DFT results

According to DFT-HSE06, Cu5Pt4Ge [P-1, No. 2] has a calculated VBM–CBM gap of 0.0 eV.

According to DFT-HSE06, NbZrO4 (110) [I4_1md, No. 109] (9.6 Å film) has a calculated VBM–CBM gap of 0.7 eV.

At the DFT-r2SCAN level, Mg2Pd3AuZn10 [Cm] shows a calculated VBM–CBM gap of 0.0 eV.

At the DFT-HSE06 level, MgSbSe2Br (100) [C2/m, No. 12] (13.0 Å film) shows a calculated VBM–CBM gap of 1.6 eV.

According to HISS, a 2D slab of silicon carbide [R3m, No. 160] (3 layers) has a calculated VBM–CBM gap of 2.7 eV. In experiments on bulk SiC (6H, P63mc), the band gap is 3.0 eV (300 K).

At the DFT-HSE06 level, a slab model of the (110) surface of NiV (about 9 Å thick ({100} on the underlying cubic axes), with Pd for the outermost Ni) shows a calculated VBM–CBM gap of 0.0 eV.

At the DFT-r2SCAN level, a slab model of the (110) surface of AlCu4 (about 12 Å thick ({210} on the underlying cubic axes), with Ir for the outermost Cu) shows a calculated VBM–CBM gap of 0.0 eV.

At the DFT-HSE06 level, SnTiZr [I4/mmm, No. 139] shows a calculated VBM–CBM gap of 0.0 eV.

At the HSE12 level, a slab model of the (11-20) surface of Ge3C (about 7 Å thick ({110} on the underlying cubic axes), with Sn for the outermost Ge) shows a calculated VBM–CBM gap of 0.0 eV.

According to N12, Al2Ga5In3As2Sb8 [Pm, No. 6] has a calculated VBM–CBM gap of 0.0 eV.

According to DFT-HSE06, InAlP2 [I-42d] has a calculated VBM–CBM gap of 2.4 eV. In the lab, In0.5Al0.5P (zincblende random alloy, F-43m) shows a smallest direct gap of 2.6 eV (film, low-temperature optical absorption).

At the DFT-PBEsol level, a slab model of the (100) surface of TaAsO5 (about 10 Å thick (on the ordered crystal's own axes), with Se for the outermost O) (remark: doubtful) shows a calculated VBM–CBM gap of 0.8 eV.

According to DFT-HSE06, Zr2MnIn2Se6 (110) [C2/m, No. 12] (10.9 Å film) has a calculated VBM–CBM gap of 1.2 eV.

According to DFT-HSE06, BaTiN2 [P4/nmm] has a calculated VBM–CBM gap of 1.7 eV.

At the DFT-HSE06 level, Nb2ZrN [P4/nmm, No. 129] shows a calculated VBM–CBM gap of 0.0 eV.

According to HSE12, the (110) surface of MoRh4 [I4/m] (12.8 Å film) has a calculated VBM–CBM gap of 0.0 eV.

According to DFT-HSE06, ordered FeSi0.5Ge0.5 [P2_1, No. 4] has a calculated VBM–CBM gap of 0.0 eV.

According to DFT-HSE06, CuAg3Bi2O8 [P-1] has a calculated VBM–CBM gap of 0.0 eV.

At the DFT-PBEsol level, Al2GaPAs2 (001) [Immm, No. 71] (11.3 Å film) shows a calculated VBM–CBM gap of 0.0 eV.

According to DFT (LDA), CuC4NH3I [P-1, No. 2] has a calculated VBM–CBM gap of 0.8 eV. When it is measured, the band gap is 2.28 eV (powder, diffuse reflectance).